Computed values

With r2SCAN, we obtain for CeVB4 in P6/mmm a volume of 9.8 Å³/atom.
With r2SCAN, we obtain for PmBi in F-43m (spin polarisation off) a volume of 46.5 Å³/atom.
Calculations on Pd3US4 in Pm-3n with r2SCAN yield a volume of 18.7 Å³/atom.
With PBEsol, we obtain for KNaTiF6 in P4/nmm a volume of 16.0 Å³/atom.
Calculations on NbNiAs2 in Pnma (no spin) with r2SCAN yield a volume of 15.4 Å³/atom. In the lab, NbNiAs2 (Pnma) shows a volume of 15.42 Å³/atom (diffraction).
Calculations on CaCu3Co4O12 in Im-3 with r2SCAN yield a volume of 8.8 Å³/atom.
Calculations on Cd3Ga12V2O24 in P1 with r²SCAN+U yield a volume of 11.1 Å³/atom.
Calculations on KTlOF2 in P4/mmm with r2SCAN yield a volume of 17.1 Å³/atom.
Calculations on RbNiI3 in P6_3/mmc with r²SCAN+rVV10 yield a volume of 35.3 Å³/atom.
With r²SCAN+U, we obtain for K8Ni2Mo3O16 in P1 a volume of 19.2 Å³/atom.
Calculations on Ti2Co2Sn in P4/mbm with r2SCAN yield a volume of 14.8 Å³/atom.
With r²SCAN+U, we obtain for BaLu2NiO5 in Pnma a volume of 13.1 Å³/atom. Experiment gives it a volume of 13.13 Å³/atom (diffraction).
Calculations on VWPt2 in P4/mmm with r2SCAN yield a volume of 14.7 Å³/atom.
Calculations on HfWOs in Cmmm with PBE yield a volume of 16.9 Å³/atom.
Calculations on LiPd2Pb in Fm-3m with r2SCAN yield a volume of 16.6 Å³/atom. When it is measured, the volume is 16.26 Å³/atom (diffraction).
With PBE, we obtain for calcite-type TiBO3 in R-3c a volume of 9.6 Å³/atom. In experiments on it, the volume is 9.42 Å³/atom (diffraction).